Calculated properties

α-chromia, ε_biax = -2% in the (0001) plane
functional: PBEsol
net magnetization: 0.0 μB/atom

Cs₃GaP₂ (space group C2/c)
functional: PET-OMat-S (machine-learned potential)
formation energy per atom: -0.4 eV atom⁻¹

WReO₆ (space group P4/mmm), +3% uniaxial deformation along [001]
functional: LDA
density of states N(E) averaged over approximately EF ± 0.2 eV: 0.172 states/eV per atom

CaMgHf₂P₄ (space group P4/mmm), +6.75% [110]/[001] shear strain
functional: r2SCAN
density of states N(E) averaged over approximately EF ± 0.2 eV: 0.192 states/eV per atom
energy relative to the unstrained structure: 14.30 meV/atom
σ_shear: 3.551 GPa

Ni₂In₃ (space group P3̄m1), at a pressure of 9 GPa
functional: PBEsol
atomic volume: 16 Å^3/atom
experiment: Ni2In3 (P-3m1) at ambient pressure: volume = 17.65 Å³/atom (diffraction)

LiIrF₆ (space group R3̄)
functional: PBEsol
density of states N(E) averaged over approximately EF ± 0.2 eV: 0.786 states/eV per atom
spin polarization near EF: -99.96 %

CoCuIr₄O₈ (space group F4̄3m)
functional: PBEsol
mass per unit volume: 10.71 g/cm³
average nearest-neighbor distance: 2.026 Å
unit cell dimension a: 8.582 Å
mean Ir-site bond distance (CN = 6): 2.055 Å

orthorhombic perovskite sodium magnesium fluoride
functional: PBEsol
Hill shear modulus: 43.03 GPa
aggregate Young's modulus Y (VRH): 107.6 GPa
Poisson's ratio (Hill): 0.250
speed of sound (longitudinal, polycrystalline): 6.493 km s⁻¹
isotropic aggregate VS: 3.748 km s⁻¹
experiment: shear modulus = 46.7 GPa (perovskite, 298 K, Voigt-Reuss-Hill average)

Ti₂CN (space group R3̄m), -1.2% uniaxial deformation along [11̄00]
functional: PET-OMat-S (machine-learned potential)
atomic volume: 10 Å^3/atom

SnTeSe (space group Cm)
functional: r²SCAN+rVV10
theoretical band gap: 0.0 eV

SrSbFeMnO₆ (space group R3)
functional: TPSS
largest atomic spin magnetic moment: 2.722 Bohr magnetons

HfWAlC (space group P-6m2)
functional: PBEsol
theoretical band gap: 0.0 eV

Si₄SSe₇ (space group C2)
functional: SevenNet-l3i5 (machine-learned potential)
lowest optical-branch frequency at the BZ center (negative for an imaginary mode): 40.08 1/cm

InGa₃N₄ (space group Cm)
functional: GFN1-xTB (tight binding)
atomic volume: 14 Å^3/atom

Hf₂Mo₂CN₃ (space group P6̄m2), -3% uniaxial deformation along [112̄0]
functional: PBEsol
density of states N(E) averaged over approximately EF ± 0.2 eV: 0.485 states/eV per atom
energy relative to the unstrained structure: 13.04 meV/atom
tension-positive uniaxial stress: -12.57 GPa

Hf₂Rh₃Zn₃ (space group P4mm), (001) biaxial strain, ε∥ = +1.5%, ε⊥ = 0
functional: PET-OMAD-S (machine-learned potential)
energy relative to the unstrained structure: 6.859 meV/atom
avg. in-plane stress (+ = tension): 4.620 GPa